DFT results

bcc aluminum, pressure: 2.5 GPa | LDA | average volume per atom 15.8 Å^3/atom [expt.: Al (Fm-3m) at ambient pressure: volume = 16.41 Å³/atom (diffraction)]
F6TaTl in R-3m, No. 166 | r2SCAN | average volume per atom 17.2 Å^3/atom
Hf2Zr2S5Te3 in Pm, -1.2% uniaxial strain along [001] | rev-vdW-DF2 | average volume per atom 25.4 Å^3/atom
Ti8W in I4/mmm, No. 139 | HSE06 | average volume per atom 17.1 Å^3/atom
Hf5SnSi2 in I4/mcm | PET-OMat-S (machine-learned potential) | average volume per atom 19.6 Å^3/atom
As2C3Ta5 in R-3m, No. 166 | r2SCAN | average volume per atom 13.5 Å^3/atom
F6InK3 in I4/m, No. 87 | HSE06 | average volume per atom 18.2 Å^3/atom [expt.: F6InK3 (Fd-3): volume = 17.36 Å³/atom (diffraction)]
Al4AsInP4 in R3m, No. 160 | r2SCAN | average volume per atom 21.9 Å^3/atom
Cr4MoTaTi2 in Pmmm, No. 47 | HSE06 | average volume per atom 13.7 Å^3/atom
CCuPS in Pm, No. 6 | r2SCAN | average volume per atom 18.6 Å^3/atom
GaSbSc2 in Cmcm, No. 63 | r2SCAN | average volume per atom 22.8 Å^3/atom
AsLa4Te3 in Cmmm, No. 65 | PBEsol | average volume per atom 31.6 Å^3/atom